DFT results

R-niobium pentoxide | MACE-MPA-0+D3(BJ) (machine-learned potential) | volume: 14 Å³/atom; vs experiment: volume = 14.64 Å³/atom (diffraction)
CeCo2Ga2 [I4/mmm] | DFT (PBEsol) | volume: 16 Å³/atom
Al$_{2}$AsSb [#156] | PET-MAD-S 1.6 (machine-learned potential) | volume: 26 Å³/atom
W4S3Se4Te [Cm], +1.6% uniaxial strain along [010] | r2SCAN+D3(BJ) | volume: 20 Å³/atom
NaBO2 [Amm2] | MACE-MPA-0 (machine-learned potential) | volume: 12 Å³/atom; vs experiment: NaBO2 (R-3c): volume = 11.08 Å³/atom (diffraction)
Al$_{4}$Cu$_{3}$Ti$_{7}$ [#99] | MACE-MPA-0 (machine-learned potential) | volume: 15 Å³/atom
AlN [F-43m], +2% biaxial strain in the (111) plane | MEAM (force field) | volume: 11 Å³/atom; vs experiment: unstrained AlN (P63mc): volume = 10.43 Å³/atom (diffraction)
Mn$_{2}$O$_{3}$Sr [#65] | DFT (PBE) | volume: 14 Å³/atom
TiMoGe2Si2 [F222] | PET-OMat-S (machine-learned potential) | volume: 15 Å³/atom
CdHgSe$_{2}$ [#115], -4.5% biaxial strain in the (001) plane | DFT (PBEsol) | volume: 28 Å³/atom
Bi$_{2}$FeO$_{6}$Sc [#123] | PBEsol+U | volume: 12 Å³/atom
Cs2NaInF6 [Fm-3m] | DFT (PBEsol) | volume: 17 Å³/atom; vs experiment: volume = 17.65 Å³/atom (diffraction)
GaInO$_{6}$Y$_{2}$ [#187] | DFT (PBE) | volume: 14 Å³/atom
Ir$_{2}$Sr [#227], -1.2% uniaxial strain along [111] | DFT (PBE) | volume: 19 Å³/atom
SrCaZrTiO6 [F-43m] | DFT (PBE) | volume: 13 Å³/atom
B1 potassium iodide, at 8 GPa | PET-MAD-S 1.6 (machine-learned potential) | volume: 33 Å³/atom; vs experiment: KI (Fm-3m) at ambient pressure: volume = 43.78 Å³/atom (diffraction)
CuFeSe2 [P3m1] | DFT (PBEsol) | volume: 21 Å³/atom; vs experiment: CuFeSe2 (P-42c): volume = 21.12 Å³/atom (diffraction)
AlBN$_{4}$Y$_{2}$ [#8] | r2SCAN meta-GGA | volume: 13 Å³/atom
Ga$_{8}$Gd$_{6}$Rh$_{7}$Sn$_{8}$ [#225] | PBE+U | volume: 20 Å³/atom
Ni2GeSi [Pmm2], +1.6% uniaxial strain along [001] | MACE-MPA-0 (machine-learned potential) | volume: 12 Å³/atom
CGeSi$_{2}$ [#156] | CHGNet 0.3.0 (machine-learned potential) (remark: doubtful: it relaxed to a cell whose proportions differ from the given one's by over 8%) | volume: 15 Å³/atom
WMoSi2C4 [P3m1] | DFT (PBEsol) | volume: 11 Å³/atom
AsNi$_{2}$SbZn$_{2}$ [#99], -1.5% uniaxial strain along [001] | PET-OMat-S (machine-learned potential) | volume: 15 Å³/atom
AgGa$_{2}$Hf [#123] | SevenNet-0 (machine-learned potential) | volume: 18 Å³/atom
As$_{6}$Ga$_{5}$In [#8] | GFN1-xTB (tight binding) | volume: 24 Å³/atom
WNb [Pm-3m], at 4 GPa | PET-OMat-S (machine-learned potential) | volume: 17 Å³/atom
alpha-H$_{2}$LiN, at 2 GPa | DFT (PBEsol) | volume: 7 Å³/atom; vs experiment: H2LiN (I-4) at ambient pressure: volume = 8.13 Å³/atom (diffraction)
K$_{3}$SbTe$_{4}$ [#161], -2.4% uniaxial strain along [11-20] | MACE-MPA-0 (machine-learned potential) | volume: 42 Å³/atom
N$_{2}$NbTa [#38], Amm2 order with 42% unlike pairs | DFT (PBEsol) | volume: 11 Å³/atom
HfMgZr$_{2}$ [#25] | DFT (PBEsol) | volume: 22 Å³/atom
AuCdPdPt [#10], -1.5% biaxial strain in the (001) plane | DFT (PBEsol) | volume: 16 Å³/atom
LaAlO3 [P3m1] | r2SCAN meta-GGA | volume: 13 Å³/atom; vs experiment: LaAlO3 (Pm-3m): volume = 11.08 Å³/atom (diffraction)